DFT (PBEsol) gives barium sulfate (space group I4<sub>1</sub>/amd) a volume per atom of 15.8 Å3/atom. In experiments on BaSO4 (Pnma), the volume is 14.44 Å³/atom (diffraction).
DFT (PBEsol) gives MgPb2SnTe4 (space group C2/m) (at 3 GPa) a volume per atom of 29.2 Å3/atom.
DFT (r2SCAN) predicts that Zr<sub>2</sub>TaRu<sub>6</sub>In<sub>3</sub> (space group Cmmm) has a volume per atom of 16.6 Å3/atom.
hybrid DFT (HSE06) gives KSbTe<sub>2</sub> (space group R-3m) a volume per atom of 35.6 Å3/atom.
DFT (PBEsol) predicts that aluminium niobate (space group Cmmm) (ε_[100] = -3%, uniaxial) has a volume per atom of 10.0 Å3/atom.
DFT (LDA) predicts that Cu<sub>2</sub>CdPbSTe<sub>3</sub> (space group Cm) has a volume per atom of 27.2 Å3/atom.
SCAN+rVV10 gives BaPdO<sub>3</sub> (space group P6<sub>3</sub>22) a volume per atom of 16.8 Å3/atom.
DFT (r2SCAN) gives BaMgTe<sub>2</sub> (space group R3m) a volume per atom of 34.2 Å3/atom.
hybrid DFT (HSE06) predicts that TaTiCN (space group R3m) has a volume per atom of 10.3 Å3/atom.
DFT (r2SCAN) gives Al<sub>6</sub>P<sub>5</sub>As (space group P3m1) a volume per atom of 20.9 Å3/atom.
rVV10 predicts that tin(IV) selenide (space group R-3m) (under an applied pressure of 6 GPa) has a volume per atom of 24.3 Å3/atom. Experimentally, SnSe2 (P-3m1) at ambient pressure has a volume of 25.64 Å³/atom (diffraction).
DFT (PBEsol) gives Mg<sub>4</sub>AsPN<sub>6</sub> (space group Cm) a volume per atom of 11.4 Å3/atom.
DFT (PBEsol) predicts that barium zincate (space group Cmcm) (-1.5% equibiaxial strain in (001)) has a volume per atom of 15.0 Å3/atom. In the lab, unstrained BaZnO2 (P3121) shows a volume of 16.84 Å³/atom (diffraction).
MACE-MPA-0 (machine-learned potential) predicts that ordered Ge<sub>0.625</sub>Si<sub>0.375</sub> (space group Pm) (+3.6% equibiaxial strain in (001)) has a volume per atom of 23.4 Å3/atom.
PET-MAD-S 1.6 (machine-learned potential) predicts that NaAg3Cl3Br (space group P4/mmm) has a volume per atom of 22.5 Å3/atom.
MACE-MPA-0 (machine-learned potential) gives InAuI<sub>2</sub> (space group C2/m) (ε_[100] = -1%, uniaxial) a volume per atom of 42.1 Å3/atom.
mBEEF predicts that Ga3PSb2 (space group P3m1) (at 0.5 GPa) (remark: doubtful: the cell may not be fully relaxed) has a volume per atom of 25.6 Å3/atom.
SevenNet-0 (machine-learned potential) predicts that MgY<sub>3</sub>C (space group Pm-3m) (ε_[110] = +2%, uniaxial) has a volume per atom of 24.9 Å3/atom.
optPBE-vdW predicts that AgTlI<sub>2</sub> (space group I4/mcm) (under an applied pressure of 2 GPa) has a volume per atom of 32.6 Å3/atom. As measured, AgTlI2 (I4/mcm) at ambient pressure has a volume of 33.30 Å³/atom (diffraction).
DFT (PBEsol) gives NbZn<sub>2</sub>Ga (space group P4/mmm) a volume per atom of 14.7 Å3/atom.
hybrid DFT (HSE06) gives Ta2Zr (space group C2/m) a volume per atom of 19.9 Å3/atom.
SevenNet-l3i5 (machine-learned potential) gives B2 VRu (space group Pm-3m) (-1.5% biaxial strain in the (110) plane) a volume per atom of 13.6 Å3/atom. As measured, unstrained VRu (Pm-3m) has a volume of 13.37 Å³/atom (diffraction).
HISS+SOC gives SrCaCdAsSb (space group Cmc2<sub>1</sub>) a volume per atom of 29.6 Å3/atom.
DFT (LDA) gives Y3GaN (space group Pm-3m) a volume per atom of 20.1 Å3/atom.